Calculated properties

cubic germanium telluride (space group Fm$\bar{3}$m); rev-vdW-DF2; V/N: 27.0 Å^3/atom [experiment: volume 26.81 Å³/atom (diffraction)]
half-Heusler ZrRuTe; r2SCAN meta-GGA; V/N: 20.8 Å^3/atom
rhombohedral Ti$_2$VMo$_2$ (space group R$\bar{3}$m); r2SCAN meta-GGA; V/N: 15.4 Å^3/atom
tetragonal Hg$_4$MnGa$_2$Te$_8$ (space group I$\bar{4}$m2); r²SCAN+rVV10; V/N: 32.6 Å^3/atom